We ran RPBE on Li8AlN (P3m1) (compare: mixture) and found that its GGA-RPBE atomic volume is 18.82 Å³ per atom and its RPBE formation energy is -0.203 eV atom⁻¹.

When LiBF4 (I41/amd) (compare: structure) is calculated with RPBE, the GGA-RPBE atomic volume is 16.03 Å³ per atom and the RPBE formation energy is -2.841 eV atom⁻¹. Experimentally, LiBF4 (P3121) has a volume of 12.67 Å³/atom (200 K, diffraction). Experimentally, LiBF4 (orthorhombic) has a formation enthalpy of -1876 kJ/mol (298.15 K).